Calculated properties

Task: estimate the SCAN result for Sc2HfAu2 (space group P-3m1).
Answer: volume 21.5 Å³/atom

Q: What does r2SCAN give for the magnesium palladium telluride MgPd5Te (space group P4/mmm)?
A: The volume is 17.0 Å³/atom.

In the lab, GeS2 (I-42d) shows a volume of 22.88 Å³/atom (diffraction).
Task: estimate the HSE06 result for GeS2 (space group P2_1).
Answer: volume 25.8 Å³/atom

Task: estimate the HSE06 result for intermetallic MgZrMn4 (space group F-43m).
Answer: volume 13.2 Å³/atom

Q: What does PET-MAD-S 1.6+D3(BJ) (machine-learned potential) give for the lithium lanthanum arsenide Li3LaAs2 (space group P-3m1)?
A: The volume is 18.7 Å³/atom.

Q: What does SevenNet-l3i5 (machine-learned potential) give for intermetallic W3Ta (space group Ama2)?
A: The volume is 16.7 Å³/atom.

Q: What does PBEsol give for CdCu2Se2SiTe2 (space group Fmm2)?
A: The volume is 24.6 Å³/atom.

Q: What does HSE06+D3(BJ) give for S3TeW2 (space group P1)?
A: The volume is 18.5 Å³/atom.

Task: estimate the mBEEF result for YCuAl5 (space group P4/mmm).
Answer: volume 17.6 Å³/atom

Q: What does LDA give for BaHBrCl (space group Pm) (at 4 GPa)?
A: The volume is 22.5 Å³/atom.

Q: What does SevenNet-l3i5 (machine-learned potential) give for the lanthanum gold selenide LaAuSe2 (space group Pnnm)?
A: The volume is 29.6 Å³/atom.

Q: What does r2SCAN give for intermetallic Ta3W2Mo (space group P4/mmm)?
A: The volume is 16.7 Å³/atom.

Task: estimate the PBEsol result for the indium gallium nitride In3GaN4 (space group P-4m2).
Answer: volume 14.4 Å³/atom

Task: estimate the r²SCAN+D3(BJ) result for AlAs2GaIn2PSb (space group Cm).
Answer: volume 26.0 Å³/atom

Task: estimate the PBEsol result for KLi3TiS4 (space group P-43m).
Answer: volume 24.8 Å³/atom

Task: estimate the r2SCAN result for C2Ge3Sn (space group P3m1) (under an applied pressure of 5 GPa).
Answer: volume 16.2 Å³/atom

Q: What does PBEsol give for the zirconium manganese oxide Zr3MnO (space group Pm-3m) (-2% uniaxial deformation along [110])?
A: The volume is 16.7 Å³/atom.

Q: What does r2SCAN give for OP4Pd2S11 (space group P2)?
A: The volume is 21.6 Å³/atom.

Task: estimate the optB88-vdW result for cubic double perovskite AlNbO6Sr2.
Answer: volume 12.1 Å³/atom

Task: estimate the LDA result for Nb3Te (space group Pm-3n).
Answer: volume 17.6 Å³/atom

Task: estimate the PET-OMat-S (machine-learned potential) result for CNNb2 (space group Amm2).
Answer: volume 12.0 Å³/atom

Q: What does PBEsol give for intermetallic Ti2ZrRh (space group P4/mmm)?
A: The volume is 16.7 Å³/atom.

Experiment gives Se2Ta (P63/mmc) a volume of 21.67 Å³/atom (diffraction).
Q: What does rev-vdW-DF2 give for 1T-Se2Ta?
A: The volume is 21.8 Å³/atom.

Q: What does AM05 give for the magnesium oxide MgO2 (space group Pa-3) ((001) biaxial strain, ε = -1%)?
A: The volume is 9.5 Å³/atom.

Task: estimate the HSE03 result for AsGa4NP2 (space group Pmm2).
Answer: volume 18.4 Å³/atom

Q: What does GFN1-xTB (tight binding) give for Al4As2PSb (space group R3m) (+3% uniaxial deformation along [0001])?
A: The volume is 22.7 Å³/atom.

Q: What does PBEsol give for the scandium gallium aluminum nitride ScGaAl2N4 (space group R3m) ((0001) biaxial strain, ε = +2.25%)?
A: The volume is 12.0 Å³/atom.

Experimentally, unstrained BaNiO3 (P63/mmc) has a volume of 13.20 Å³/atom (diffraction).
Q: What does r2SCAN give for 2H-BaNiO3 (space group P63/mmc) (+3% biaxial strain in the (0001) plane)?
A: The volume is 13.9 Å³/atom.

Q: What does r²SCAN+rVV10 give for intermetallic Zn2Ni3In (space group R-3m)?
A: The volume is 13.9 Å³/atom.

Q: What does LDA give for the rubidium potassium thallium chloride Rb2KTlCl4 (space group P2/m)?
A: The volume is 30.5 Å³/atom.

Q: What does r2SCAN give for MgPb4Se5 (space group R3m)?
A: The volume is 35.6 Å³/atom.

Task: estimate the PBEsol result for infinite-layer LaNiO2 ((100) biaxial strain, ε = -1%).
Answer: volume 12.5 Å³/atom